Calculated properties

In2GaAlS6 (space group P-6m2) (at 0.5 GPa) was studied in HSE06@PBE, where its calculated lowest direct bandgap equals 1.247 eV.
GeSi$_2$O$_6$ (space group C222) (ε_[010] = +1.5%, uniaxial) was studied in PBEsol, where its calculated lowest direct bandgap equals 4.626 eV.
When PbSe0.5Te0.5 (alloy, Fm-3m) is measured, the band gap is 0.3 eV (300 K, optical gap). Pb$_2$SeTe (space group P2$_1$/m) was studied in HSE06, where its calculated lowest direct bandgap equals 0.998 eV.
AlGaSc$_3$N$_5$ (space group R3m) was studied in HSE03, where its calculated lowest direct bandgap equals 2.559 eV.
As measured, unstrained HfO2 (monoclinic, P21/c) has a smallest direct gap of 5.61 eV (powder, 300 K, diffuse reflectance). Within HSE06@PBE, monoclinic HfO2 (space group P21/c) (+2.4% biaxial strain in the (001) plane) is found to have a calculated lowest direct bandgap of 5.896 eV.
In the lab, CdS (P63mc) shows a band gap of 2.53 eV (298 K). Within HSE06@PBE, wurtzite CdS (space group P6$_3$mc) is found to have a calculated lowest direct bandgap of 1.974 eV.
Experiment gives GaP0.5As0.5 (alloy, F-43m) a smallest direct gap of 2.04 eV (polycrystal, 1e+17 carriers per cm³, 300 K, electroreflectance). CuPt-ordered Ga2PAs (space group R3m) (+1% uniaxial strain along [11-20]) was studied in PBE, where its calculated lowest direct bandgap equals 0.645 eV.
defect chalcopyrite Ga$_2$ZnS$_4$ (ε_[100] = +1%, uniaxial) was studied in HSE06@PBE, where its calculated lowest direct bandgap equals 3.435 eV.
Within PBE, Hf$_2$SrBaO$_6$ (space group P4/mmm) (at p = 3 GPa) is found to have a calculated lowest direct bandgap of 3.937 eV.
SnSi$_2$Ge$_3$ (space group Imm2) (ε_[001] = +1%, uniaxial) was studied in PBEsol, where its calculated lowest direct bandgap equals 0.496 eV.
When BaTiO3 (P4mm) at ambient pressure is measured, the smallest direct gap is 3.05 eV (298 K, optical absorption). Within B3LYP, rhombohedral BaTiO3 (space group R3m) (at 10 GPa) is found to have a calculated lowest direct bandgap of 4.030 eV.
Within HSE06@PBE, SnGe$_5$Se$_2$Te$_4$ (space group Cm) (ε_[001] = -2%, uniaxial) is found to have a calculated lowest direct bandgap of 0.789 eV.
When unstrained SiO2 (P42/mnm) is measured, the optical gap is 8.75 eV (single crystal, 290 K, optical absorption threshold). stishovite (SiO$_2$) (ε_[110] = -2.4%, uniaxial) was studied in GW (G0W0@LDA), where its calculated lowest direct bandgap equals 8.235 eV.
Zn2SSe (space group P-4m2) was studied in PBE0@PBE, where its calculated lowest direct bandgap equals 3.462 eV.
Within PBE0@PBE, Sn$_2$LaKO$_6$ (space group P4/mmm) (initial space group P4/mmm) is found to have a calculated lowest direct bandgap of 4.499 eV.
Al$_4$Se$_3$S (space group P3m1) (using the Ga$_4$Se$_3$S cell parameters) was studied in PBE+D3(BJ), where its calculated lowest direct bandgap equals 1.829 eV.
beta-Sc$_3$LaB$_4$O$_{12}$ was studied in HSE06, where its calculated lowest direct bandgap equals 6.449 eV.
Within PBEsol, MgHgS$_2$ (space group P3m1) is found to have a calculated lowest direct bandgap of 0.738 eV.
In experiments on unstrained TiO2 (rutile, P42/mnm), the smallest direct gap is 3.2 eV. Within HSE06, TiO$_2$ (space group P4$_2$/mnm) (using the GeO$_2$ cell parameters) is found to have a calculated lowest direct bandgap of 3.476 eV.
AlSc$_3$N$_4$ (space group I4/mmm) (biaxially strained by +1% in the (001) plane) was studied in PBE, where its calculated lowest direct bandgap equals 0.373 eV.
beta-GaNaO$_2$ was studied in PBEsol, where its calculated lowest direct bandgap equals 2.899 eV.
PbSnCa$_4$O$_8$ (space group P2/m) (biaxially strained by -1% in the (100) plane) was studied in PBE, where its calculated lowest direct bandgap equals 2.062 eV.
Experimentally, unstrained HfSe2 (1T, P-3m1) has a smallest direct gap of 2.02 eV (reflectivity). Within GW (G0W0@LDA), 1T-HfSe$_2$ (biaxially strained by +1.5% in the (0001) plane) is found to have a calculated lowest direct bandgap of 1.888 eV.
A sheet of Bi$_3$SbTe$_6$ was studied in revPBE+D3(BJ), where its calculated lowest direct bandgap equals 1.190 eV.
Within HSE06@PBE, ZrSSe (space group C2/m) (ε_[010] = -0.75%, uniaxial) is found to have a calculated lowest direct bandgap of 1.224 eV.
Within HSE06@PBE, TlO$_4$Cl (space group F$\bar{4}$3m) (biaxially strained by +2.25% in the (110) plane) is found to have a calculated lowest direct bandgap of 6.154 eV.
Al$_5$YN$_6$ (space group C2/m) was studied in LDA, where its calculated lowest direct bandgap equals 1.776 eV.
ZrHfS$_4$ (space group Pmmn) was studied in PBE0, where its calculated lowest direct bandgap equals 2.367 eV.
Within PBE, Ti$_2$HfPb$_3$O$_9$ (space group P4/mmm) is found to have a calculated lowest direct bandgap of 1.651 eV.
Bi$_2$Ba$_2$O$_5$ (space group P2$_1$/c) (biaxially strained by +2.4% in the (001) plane) was studied in r²SCAN, where its calculated lowest direct bandgap equals 2.345 eV.
W$_2$InCuO$_8$ (space group C2/c) (biaxially strained by +0.5% in the (001) plane) was studied in AM05, where its calculated lowest direct bandgap equals 0.733 eV.
Within HSE06@PBE, In$_4$Te$_2$SeS (space group P3m1) is found to have a calculated lowest direct bandgap of 0.328 eV.